{"compound": "In3GaTeSe3", "space_group": "P3m1", "system": "+1% uniaxial strain along [0001]", "method": "PBE+D3(BJ)", "volume [Å³/atom]": 29.9}
{"compound": "Janus SnSSe", "method": "PBE+D3(BJ)", "volume [Å³/atom]": 24.0}
{"compound": "GdY2Ge4", "space_group": "Cmcm", "method": "PBE+U", "volume [Å³/atom]": 22.6}
{"compound": "InLiS", "space_group": "C2/m", "system": "at 4 GPa", "method": "DFT (PBE)", "volume [Å³/atom]": 22.6}
{"compound": "Co2AgCu", "space_group": "P2/m", "method": "DFT (PBEsol)", "volume [Å³/atom]": 12.3}
{"compound": "SiGe7", "space_group": "Cm", "method": "r2SCAN+rVV10", "volume [Å³/atom]": 22.3}
{"compound": "FeCoB", "space_group": "Fmmm", "method": "SCAN", "volume [Å³/atom]": 8.7}
{"compound": "Ti4In2NO", "space_group": "P-3m1", "method": "r2SCAN meta-GGA", "volume [Å³/atom]": 14.3}
{"compound": "CsNaH2", "space_group": "R-3m", "method": "DFT (PBEsol)", "volume [Å³/atom]": 21.2}
{"compound": "AlTaO4 (aluminium tantalate)", "space_group": "Cmmm", "method": "PET-OMAD-S (machine-learned potential)", "volume [Å³/atom]": 10.3, "lab value": "AlTaO4 (C2/m): volume = 11.73 Å³/atom (diffraction)"}
{"compound": "Sr2Ti2O3Se3", "space_group": "Cmmm", "system": "at 1.5 GPa", "method": "DFT (PBE)", "volume [Å³/atom]": 18.4}
{"compound": "Ga2AlPAs2", "space_group": "I-4m2", "system": "+1% biaxial strain in the (001) plane", "method": "r2SCAN meta-GGA", "volume [Å³/atom]": 22.3}
{"compound": "Sc2Ti5Ni21", "space_group": "P-3m1", "method": "DFT (PBE)", "volume [Å³/atom]": 11.9}
{"compound": "YAlO3", "space_group": "R32", "system": "-2% uniaxial strain along [0001]", "method": "MACE-MPA-0+D3(BJ) (machine-learned potential)", "volume [Å³/atom]": 11.4, "lab value": "unstrained YAlO3 (P63/mmc): volume = 12.34 Å³/atom (diffraction)"}
{"compound": "HfBr4", "space_group": "P-43m", "method": "r2SCAN+D3(BJ)", "remark": "doubtful", "volume [Å³/atom]": 37.2}
{"compound": "Co4SiO7", "space_group": "P63", "method": "PBE+U", "volume [Å³/atom]": 10.3}
{"compound": "Si3N4", "space_group": "P63/m", "system": "at 15 GPa, started as P63", "method": "DFT (PBEsol)", "volume [Å³/atom]": 9.9, "lab value": "Si3N4 (P63/m) at ambient pressure: volume = 10.39 Å³/atom (150 K, diffraction)"}
{"compound": "PtCu6", "space_group": "R-3m", "system": "at 5 GPa", "method": "r2SCAN meta-GGA", "volume [Å³/atom]": 12.0}
{"compound": "stannite Cu2HgSiTe4", "space_group": "I-42m", "system": "+0.75% uniaxial strain along [110]", "method": "PW91", "volume [Å³/atom]": 28.8}
{"compound": "Cd3Hg2Te5", "space_group": "R3m", "system": "+2% biaxial strain in the (100) plane", "method": "AM05", "volume [Å³/atom]": 35.9}
{"compound": "GaInN2", "space_group": "Pmn2_1", "system": "Pm order with 50% unlike pairs", "method": "PET-MAD-S 1.6 (machine-learned potential)", "volume [Å³/atom]": 13.3}
{"compound": "W4GeC3", "space_group": "P-43m", "method": "MACE-MPA-0 (machine-learned potential)", "volume [Å³/atom]": 15.5}
{"compound": "CoV3O7", "space_group": "R-3", "method": "PBE+U", "volume [Å³/atom]": 11.9}
{"compound": "NaY2FeO6", "space_group": "R-3", "system": "+1.5% uniaxial strain along [0001]", "method": "PET-OMat-S (machine-learned potential)", "volume [Å³/atom]": 12.5}
{"compound": "ZrCl4 (zirconium(IV) chloride)", "space_group": "P2/c", "method": "optB88-vdW", "volume [Å³/atom]": 26.9, "lab value": "volume = 27.82 Å³/atom (diffraction)"}
{"compound": "V2CO", "space_group": "R-3m", "system": "-1.5% biaxial strain in the (0001) plane", "method": "DFT (PBE)", "volume [Å³/atom]": 9.2}
{"compound": "CoNiSb6", "space_group": "C2/m", "system": "-1% biaxial strain in the (001) plane", "method": "DFT (PBEsol)", "volume [Å³/atom]": 23.4}
{"compound": "SnSiO4", "space_group": "Cmmm", "system": "+1.6% biaxial strain in the (100) plane", "method": "CHGNet 0.3.0+D3(BJ) (machine-learned potential)", "volume [Å³/atom]": 10.2}
{"compound": "FeCu3", "space_group": "P4/mmm", "system": "-1.2% biaxial strain in the (001) plane", "method": "DFT (PBEsol)", "volume [Å³/atom]": 11.4}
{"compound": "beta-quartz germanium oxide", "space_group": "P6_222", "system": "at 8 GPa", "method": "optB88-vdW", "volume [Å³/atom]": 15.0, "lab value": "GeO2 (P42/mnm) at ambient pressure: volume = 9.22 Å³/atom (diffraction)"}
{"compound": "NaCl-type lanthanum monoarsenide", "method": "PET-OMAD-S (machine-learned potential)", "volume [Å³/atom]": 28.9, "lab value": "volume = 28.72 Å³/atom (diffraction)"}
{"compound": "wurtzite aluminium phosphide", "system": "+1% uniaxial strain along [11-20]", "method": "DFT (PBE)", "volume [Å³/atom]": 21.0}